* Rb2AgPS4 (P-1): PBEsol+D3(BJ) calculated largest Eg near the Fermi energy 2.210 eV, calculated energy separation between the highest filled and lowest empty states 2.210 eV [measured: band gap 2.6 eV (298 K, diffuse reflectance)]
* Zr₂Ti₃Ni₂ (#12): PET-OMat-S (machine-learned potential) wavenumber of the lowest-lying optical phonon at the Brillouin zone centre (negative if imaginary) 82.21 cm^-1